[r2SCAN] Ta2Nb2VC5 (space group R3m): unit cell dimension a = 3.132 angstrom, length of lattice vector c = 38.06 angstrom, calculated density = 10.15 g cm⁻³, mean NN distance = 2.193 angstrom, minimum first-shell coordination distance d_min of Nb = 2.209 angstrom, longest Nb–X distance (X = first-shell neighbor) = 2.252 angstrom
[SCAN] ordered AlP0.2Sb0.8 (space group I-4), at 4.5 GPa (remark: doubtful): electron effective mass = 0.31 m0
[r2SCAN+D3(BJ)] C14H20CuF12N2O2 (space group P2/c): cell volume per atom = 10 Å³/atom [observed: volume = 10.31 Å³/atom (295 K, diffraction)]
[rev-vdW-DF2] ordered TiSSe0.5Te0.5 (space group Cm), at 1 GPa: unit cell dimension a = 13.46 angstrom, b lattice parameter = 3.447 angstrom, length of lattice vector c = 6.062 angstrom, calculated density = 4.813 g cm⁻³, mean NN distance = 2.484 angstrom, average distance from the Ti site to its 6 nearest neighbors = 2.536 angstrom